{"formula": "yttrium monochloride (YCl)", "case": "sheet, biaxially strained in plane by +2.4%", "xc": "PBEsol", "mean density of states in a window of roughly ±0.2 eV centred on E_F [states/eV per atom]": 1.787, "E_strain [meV atom⁻¹]": 8.641, "average in-plane stress (tensile positive) [N/m]": 1.537}
{"formula": "TiNbC₂", "sg": "Fd3̄m", "xc": "r2SCAN", "formation energy per atom [eV per atom]": -0.9}
{"formula": "Nb₅Ti₃N₈", "sg": "P2/m", "case": "under uniaxial strain of -3% in the [010] direction", "xc": "PBEsol", "calculated E_g [eV]": 0.0}
{"formula": "MgCdZn2Se4", "sg": "Cm", "xc": "PBEsol", "formation energy per atom [eV per atom]": -0.8}
{"formula": "Ni₆MoSi₆", "sg": "P6/mmm", "xc": "PBE", "lattice constant a [Å]": 4.877, "c-axis length [Å]": 7.523, "crystal density [g/cm³]": 6.607, "mean NN distance [Å]": 2.376}
{"formula": "BaNCSCl", "sg": "P21/m", "xc": "PBE", "volume [Å³ per atom]": 24, "lab value": "volume = 23.32 Å³/atom (diffraction)"}
{"formula": "Heusler VMn₂Al", "sg": "Fm3̄m", "xc": "BLYP", "remark": "doubtful", "mean density of states in a window of roughly ±0.2 eV centred on E_F [states/eV per atom]": 0.762, "Fermi-surface average of v_F [10⁵ m/s]": 2.059, "spin polarization near the Fermi level [%]": -95.66, "largest single-site spin moment (m_max) [Bohr magnetons]": 1.422, "lab value": "ordered moment = 1.5 μB (for Mn, give or take 0.3, by neutron diffraction)"}
{"formula": "GaAlBP3", "sg": "C2221", "case": "+4.5% shear strain between [010] and [001]", "xc": "PBEsol", "electron band mass [m₀]": 0.34}
{"formula": "TiMo₂SnSe₈", "sg": "C2/m", "case": "under uniaxial strain of -3% in the [001] direction", "xc": "PBEsol", "volume [Å³ per atom]": 22}
{"formula": "ZnSn₂GeO₄", "sg": "Cm", "xc": "rSCAN", "calculated direct gap E_g,dir [eV]": 2.070}
{"formula": "K2MnPI", "sg": "Ima2", "case": "+2% biaxial strain in the (100) plane", "xc": "MACE-MPA-0 (machine-learned potential)", "remark": "not the ground state", "volume [Å³ per atom]": 34}
{"formula": "6H-silicon carbide", "sg": "P6₃mc", "case": "P63mc symmetry prior to optimization", "xc": "PBEsol", "ΔE (vs. P3m1 phase) [meV atom⁻¹]": -0.44}